Simulation summary

| Crystal | Space group | Case | Theory | Remark | Average volume per atom [Å³/atom] | experimental value |
|---|---|---|---|---|---|---|
| Ir3Ge7 | Im-3m | +1% uniaxial strain along [001] | PET-MAD-S 1.6 (machine-learned potential) | - | 16.6 | - |
| B2 CoGa | - | - | DFT (LDA) | - | 11.2 | volume = 11.98 Å³/atom (diffraction) |
| MgInAlO₄ | Imma, no. 74 | - | DFT-PBE | - | 11.5 | - |
| alpha-quartz SiO₂ | - | +2.25% biaxial strain in the (0001) plane | DFT (LDA) | - | 11.9 | unstrained SiO2 (P3121): volume = 12.62 Å³/atom (diffraction) |
| LaAlO₃ | P3m1, no. 156 | - | DFT-r2SCAN | - | 13.5 | LaAlO3 (Pm-3m): volume = 11.11 Å³/atom (diffraction) |
| rock-salt CaSe | Fm-3m | +0.75% uniaxial strain along [110] | DFT-PBE | - | 26.6 | - |
| Mg₂TiSiO₆ | R3, no. 146 | - | DFT-PBEsol | - | 9.5 | - |
| ordered Sc₀.₂₅In₀.₇₅N | P3m1, no. 156 | - | DFT-PBEsol | - | 15.1 | - |
| MnAuP | P-62m, no. 189 | - | DFT-PBEsol | - | 15.1 | - |
| SnSi₂Ge₃ | Cm, no. 8 | Cm order with 50% unlike pairs | PET-MAD-S 1.6 (machine-learned potential) | - | 23.6 | - |
| In₃GaAl₂Sb₆ | Cm, no. 8 | +1.6% biaxial strain in the (100) plane | DFT-PBEsol | - | 32.5 | - |
| MnRh₂Ti | Fm-3m, no. 225 | - | vdW-DF-C09 | - | 14.0 | - |
| BaZnOSe | Pm, no. 6 | - | PET-MAD-S 1.6 (machine-learned potential) | - | 22.4 | - |
| In₂Ge₂O₇ | Fd-3m, no. 227 | +1.2% biaxial strain in the (001) plane | CHGNet 0.3.0 (machine-learned potential) | - | 11.2 | unstrained In2Ge2O7 (C2/m): volume = 12.73 Å³/atom (300 K, diffraction) |
| Sr₂SiMnO₆ | P-3m1, no. 164 | - | DFT-PBEsol | not the ground state | 11.8 | - |
| hcp Ti | - | - | DFT (LDA) | - | 16.0 | volume = 17.66 Å³/atom (diffraction) |
| Pb₃S₂Se | P-3m1, no. 164 | - | MACE-MPA-0 (machine-learned potential) | - | 28.3 | - |
| ordered Ta₀.₅Nb₀.₅N | Cm, no. 8 | - | DFT-PBE | - | 10.9 | - |
| Mg₇SeSTe₅ | Cm, no. 8 | - | DFT-r2SCAN | - | 30.7 | - |
| TiGeO₄ | P-42₁m, no. 113 | -2.25% biaxial strain in the (001) plane | rigid-ion Morse (force field) | - | 9.6 | - |
| LiAgIn₂S₄ | I-4, no. 82 | - | r2SCAN+D3(BJ) | - | 23.3 | - |
| SrCaZr₂O₆ | P4/mmm, no. 123 | - | SevenNet-0 (machine-learned potential) | - | 14.6 | - |
| ordered Na₀.₂₅Rb₀.₇₅H | Pmmm, no. 47 | Pmm2 order | DFT-PBE | - | 24.4 | - |
| WTiV₂O₈ | C2/m, no. 12 | +4.5% uniaxial strain along [100] | PET-OMat-S (machine-learned potential) | - | 11.3 | - |